Task: estimate the rev-vdW-DF2 result for InB2N3 (Amm2).
Answer: volume per atom 10.8 Å3/atom

Task: estimate the PBEsol result for Cd5SSe4 (R-3m).
Answer: volume per atom 21.9 Å3/atom

Q: What does PBEsol give for Ga3Al5N3As5 (Cm) (+1% biaxial strain in the (100) plane)?
A: The volume per atom is 18.7 Å3/atom.

Task: estimate the PBE result for BaNi$_{2}$GaSi (I4mm, no. 107).
Answer: volume per atom 20.3 Å3/atom

Task: estimate the MACE-MPA-0 (machine-learned potential) result for ZrSiTe (P4/nmm, no. 129).
Answer: volume per atom 23.8 Å3/atom
Experiment gives it a volume of 21.66 Å³/atom (295 K, diffraction).

Q: What does PBEsol give for ZrGe$_{2}$ (Cmcm, no. 63) (+1.2% uniaxial strain along [100])?
A: The volume per atom is 17.8 Å3/atom.
In the lab, unstrained ZrGe2 (Cmcm) shows a volume of 17.78 Å³/atom (diffraction).

Task: estimate the r2SCAN+D3(BJ)-ATM result for GaAl3As4 (Amm2) (-3% uniaxial strain along [100]).
Answer: volume per atom 22.2 Å3/atom

Task: estimate the PBE+D3(BJ) result for Sn$_{4}$S$_{7}$Se (P3m1, no. 156).
Answer: volume per atom 22.9 Å3/atom

Task: estimate the PBE result for BaLa2TiO6 (R32) (at 4 GPa).
Answer: volume per atom 17.2 Å3/atom

Q: What does PBEsol give for TiS (P63/mmc)?
A: The volume per atom is 14.3 Å3/atom.
Experimentally, it has a volume of 15.18 Å³/atom (diffraction).

Q: What does LDA give for PbHgS$_{2}$ (R3m, no. 160) (at 4.5 GPa)?
A: The volume per atom is 21.1 Å3/atom.

Q: What does PBEsol give for VSnO4 (Cmmm) (at 3 GPa)?
A: The volume per atom is 10.8 Å3/atom.

Q: What does PET-OMat-S+D3(BJ) (machine-learned potential) give for Al$_{3}$BN$_{4}$ (Pm, no. 6) (at 6 GPa)?
A: The volume per atom is 9.0 Å3/atom.

Q: What does PET-OMat-S (machine-learned potential) give for Zr$_{4}$Nb$_{2}$C$_{3}$N$_{3}$ (P$\bar{3}$m1, no. 164) (+1.2% uniaxial strain along [11-20])?
A: The volume per atom is 12.2 Å3/atom.

Task: estimate the PBE+D3(BJ) result for wurtzite GaAs.
Answer: volume per atom 23.2 Å3/atom
Experiment gives GaAs (F-43m) a volume of 22.59 Å³/atom (diffraction).

Q: What does PBEsol give for thortveitite-type In$_{2}$Si$_{2}$O$_{7}$ (-2.4% uniaxial strain along [100])?
A: The volume per atom is 12.0 Å3/atom.
In experiments on unstrained In2Si2O7 (C2/m), the volume is 11.89 Å³/atom (300 K, diffraction).